Calculated properties

At the MACE-MPA-0 (a learned potential that was trained on PBE), at its own relaxed structure and not DFT's level, orthorhombic BaI2 (#62) shows an average volume per atom of 44.3 Å^3/atom. In the lab, it shows a volume of 42.18 Å³/atom (diffraction).

According to BLYP, marcasite FeTe2 has an average volume per atom of 23.1 Å^3/atom. As measured, it has a volume of 21.44 Å³/atom (diffraction).

According to SCAN, cubic Li (#229) has an average volume per atom of 20.9 Å^3/atom. In the lab, it shows a volume of 21.63 Å³/atom (293 K, diffraction).

According to AM05, Ba3Ho2P4S16 (Pbcn) has an average volume per atom of 24.8 Å^3/atom. In the lab, it shows a volume of 24.58 Å³/atom (293 K, diffraction).